Crystal, Symmetry, System, Theory, Remark, Highest optical phonon frequency at Γ [cm-1], lab value
tungsten monosulfide, P-6m2, -, PBEsol, without LO-TO splitting, 318, -
sulphur, Cmcm, -, rVV10, doubtful: it relaxed to a cell whose proportions differ from the given one's by over 8%; without LO-TO splitting, 696, S (Fddd): highest zone-centre phonon = 476.8 cm⁻¹ (vibrational spectroscopy below 20 K)
NbRh, P4/mmm, (100) in-plane biaxial strain of +1.6%, HSE06, without LO-TO splitting, 209, -
Ta3NbMo2, P4/mmm, -, PBEsol, without LO-TO splitting, 224, -
mercury oxide, P63mc, -, r2SCAN, without LO-TO splitting, 311, -
Li2TeI6, P-31m, -, optB88-vdW, without LO-TO splitting, 264, -
ordered Zr0.75Ti0.25O2, P-43m, (001) in-plane biaxial strain of +0.8%, PBEsol, without LO-TO splitting, 719, -
Al6N2P2SbAs, P1, -, r2SCAN, without LO-TO splitting, 673, -
BeMg2O3, Imm2, -, PBEsol, without LO-TO splitting, 721, -
CdB2ZrS3O3, P1, -, PBEsol, without LO-TO splitting, 1271, -
ordered Ti2Sn0.5Ge0.5AsTe2, I-42m, -, rVV10, without LO-TO splitting, 244, -
delafossite ScCuO2, R-3m, +0.5% biaxial strain in the (11-20) plane, r2SCAN, without LO-TO splitting, 691, -
InAl2P2N, Imm2, -, PBEsol, without LO-TO splitting, 710, -
B2 iron monoaluminide, -, -, HSEsol, without LO-TO splitting, 347, -
K2TlAsF6, R3, -, r2SCAN, without LO-TO splitting, 561, -
SrZnTeO5, C2/c, -, PET-OMat-S (machine-learned potential), without LO-TO splitting, 727, -
HfPt2B2, I4/mmm, -, BEEF-vdW, without LO-TO splitting, 872, -
Hf2SnS5Te, P1, -, rVV10, without LO-TO splitting, 312, -
V4CrFe, P4/mmm, -, BEEF-vdW, without LO-TO splitting, 335, -
VFeCoSi, F-43m, -, SevenNet-l3i5 (machine-learned potential), without LO-TO splitting, 285, -
AgSn2, Fm-3m, -, PET-OMat-S (machine-learned potential), without LO-TO splitting, 110, -
In4PBiSb2, Amm2, -, HSE06, without LO-TO splitting, 278, -
MoCo, P4/mmm, -, PBEsol, without LO-TO splitting, 238, -
HfTiNbSn, P4mm, -, PBEsol, without LO-TO splitting, 247, -
Mg3Y2La, P4/mmm, -, HSE06, without LO-TO splitting, 217, -
TiCu4Al, F-43m, -, PBEsol, without LO-TO splitting, 382, -
LaH2I, P-3m1, -, HSE06+D3, without LO-TO splitting, 1058, -
HfV3P2, I4mm, -, r2SCAN, without LO-TO splitting, 425, -
MgTiZr2C, P4/mmm, -, PBEsol, without LO-TO splitting, 606, -
ε-indium(II) selenide, -, -, vdW-DF3-opt2, without LO-TO splitting, 219, highest zone-centre phonon = 226 cm⁻¹ (Raman scattering)
zinc(II) oxide, P63mc, (11-20) in-plane biaxial strain of -0.5%, r2SCAN, without LO-TO splitting, 566, -
Fe3Zn, Pm-3m, -, HISS, without LO-TO splitting, 259, -